Computed values

Crystal & Space group & Case & Method & Result & experiment \\
\hline
LiSrCaMg$_2$AlN$_4$ (100) surface & P2$_1$/m & - & r2SCAN & surface energy per unit area 1.29 J/m² & - \\
MgCdTe2 & P-3m1 & - & HSE06 & calculated bandgap 0.59 eV & - \\
KBa$_2$Pt$_8$ (0001) surface & P3m1 & same orientation, cut at a different position & r2SCAN & surface energy per unit area 0.94 J/m² & - \\
BiVO4 & P-43m & - & r2SCAN & V/N 17.1 Å³ per atom & BiVO4 (Pbcn): volume = 13.51 Å³/atom (diffraction) \\
ZrNi$_2$Zn$_3$ (011) surface & Imm2 & non-spin-polarized & r2SCAN & surface energy per unit area 1.74 J/m² & - \\
Zn$_2$NiFe$_3$O$_8$ & C2/m & - & r2SCAN+U & total magnetic moment per atom 0.00 μB/atom & - \\
Na$_3$GaAs$_2$ (010) surface & Ibam & - & r2SCAN & IP 3.09 eV & - \\
NaBiNiWO$_6$ & Pc & - & r2SCANh & total magnetic moment per atom 0.00 μB/atom & - \\
Ni$_9$Zn$_2$Ga$_7$ & Cmmm & - & r2SCAN & total magnetic moment per atom 0.00 μB/atom & - \\
4H-silicon carbide & - & B replacing C & the study of a defect in HSE06 (with r2SCAN+rVV10's lattice and size correction) & depth of the defect donor level from the conduction band edge (HSE06 hybrid functional) 2.98 eV; HSE06 defect acceptor level above the VBM 0.63 eV; deepest defect transition level measured from the nearer of the VBM and CBM (HSE06) 0.63 eV & - \\
Zr$_{16}$TlPbC$_8$Te$_6$ & Amm2 & - & PBEsol & G-modulus 88 GPa; Young's modulus 219 GPa & - \\
Mg$_7$Be$_8$InS$_{16}$ & P1 & - & r2SCANh & calculated E$_{gap}$ with SO coupling 1.47 eV; crystallographic density D$_x$ 2.46 g cm⁻³; energy above the lowest-energy combination of other phases 100 meV/atom & - \\